ilmenite NiTiO3 (R-3), +3% uniaxial strain along [1-100]
functional: PET-OMat-S (machine-learned potential)
remark: not the ground state
energy relative to the unstrained structure: 6.231 meV/atom
uniaxial tensile stress (negative in compression): 6.492 GPa

Ca1 F6 In1 V1 (P312)
functional: HSEsol
hole eff. mass (directional harmonic avg.): 2.002 m₀
isotropic shear modulus μ (Hill approximation): 9.94 GPa
E_Hill: 27.08 GPa
single-crystal elastic constant C11: 67.01 GPa
single-crystal elastic constant C12: 45.94 GPa
single-crystal elastic constant C13: 21.41 GPa

CoRh2Au (I-4m2)
functional: HSE06 hybrid DFT
single-crystal elastic constant C13: 137.1 GPa
single-crystal elastic constant C33: 250.9 GPa
single-crystal elastic constant C44: 91.82 GPa
highest spin moment of any atom: 2.517 Bohr magnetons
Poisson's ratio (Voigt–Reuss–Hill average): 0.358
longitudinal wave velocity of the polycrystalline aggregate: 4.308 km/s

lanthanum disilicate (C2/m)
functional: DFT (PBEsol)
theoretical VBM–CBM gap: 4.6 eV

GeCu2O4 (Fddd), -1% biaxial strain in the (110) plane
functional: HSE06 hybrid DFT
theoretical minimum direct energy gap: 3.794 eV
highest spin moment of any atom: 0.763 Bohr magnetons
energy relative to the unstrained structure: 1.126 meV/atom
mean biaxial stress (tension positive): -1.657 GPa
experiment: unstrained GeCu2O4 (I41/amd): ordered moment 0.89 μB (for Cu, 2 K, neutron powder diffraction)

C1 N2 O1 S2 (P212121)
functional: HSE06+D3(BJ)
remark: without LO-TO splitting
highest phonon wavenumber at q = 0 (without LO–TO splitting): 2283 1/cm

RuIn3 (P42/mnm)
functional: HSE06 hybrid DFT
theoretical minimum direct energy gap: 1.093 eV

I4 Mg1 Na2 (I4/mmm)
functional: r2SCAN meta-GGA
CBM effective mass: 0.49 m₀

At2 Ca3 I4 (P-1)
functional: r²SCAN+D3(BJ)
cell volume per atom: 42 Å³ per atom

3R-tungsten disulfide, under biaxial strain of +1.2% in the (0001) plane
functional: DFT (PBEsol)
theoretical minimum direct energy gap: 1.746 eV
experiment: unstrained WS2 (3R, R3m): smallest direct gap 2.06 eV (77 K, A exciton transition energy, exciton binding not added)

ordered Ta0.25Nb0.75As0.5P0.5 (Cm)
functional: r2SCAN meta-GGA
remark: without LO-TO splitting
highest phonon wavenumber at q = 0 (without LO–TO splitting): 384 1/cm

CdAlSbSe (R3m)
functional: r2SCAN meta-GGA
cell volume per atom: 29 Å³ per atom

ordered Sr0.25Ca0.75O2 (P2)
functional: HSE06 hybrid DFT
mean interatomic distance between strontium and its 8 nearest neighbouring atoms: 2.510 Å
mean interatomic distance between calcium and its 8 nearest neighbouring atoms: 2.420 Å

C4 Si3 Ti1 (P3m1)
functional: DFT (PBEsol)
cell volume per atom: 11 Å³ per atom

Cd1 Hg2 S6 Zn3 (P3m1)
functional: HSE06 hybrid DFT
theoretical minimum direct energy gap: 1.283 eV

orthorhombic CsSnBr3 (Pnma)
functional: HSE06 hybrid DFT
min. optical phonon freq. at Γ (imag. as negative): -48.32 1/cm

L12 Pt3Al, under biaxial strain of -0.8% in the (110) plane
functional: HISS+SOC
theoretical VBM–CBM gap: 0.0 eV

Ge1 Ni2 Sr1 (P63/mmc)
functional: GAM
DOS within ~0.2 eV of E_F: 0.699 states/eV per atom

Nb2 Ru1 (I4/mmm)
functional: HSE06 hybrid DFT
remark: without LO-TO splitting
highest phonon wavenumber at q = 0 (without LO–TO splitting): 280 1/cm

C15 ZrCr2 (Fd-3m)
functional: r2SCAN meta-GGA
Poisson's ratio (Voigt–Reuss–Hill average): 0.377
longitudinal wave velocity of the polycrystalline aggregate: 5.989 km/s
transverse sound velocity v_t of the polycrystalline aggregate: 2.658 km/s
Θ_D (elastic): 363.1 K

Hg1 Mg1 Se3 Zn1 (P3m1), (11-20) biaxial strain, ε_∥ = -3%, ε_⊥ = 0
functional: AM05
theoretical minimum direct energy gap: 0.364 eV

ordered Sc0.2Ga0.4Al0.4N (R3m), under biaxial strain of +0.5% in the (0001) plane
functional: HSE12
theoretical VBM–CBM gap: 4.2 eV

YPO2F2 (P-4m2)
functional: optB88-vdW
DOS within ~0.2 eV of E_F: 0.129 states/eV per atom

ordered AlAs0.5Sb0.5 (P-4m2), under biaxial strain of -1.2% in the (001) plane
functional: SCAN+rVV10
cell volume per atom: 26 Å³ per atom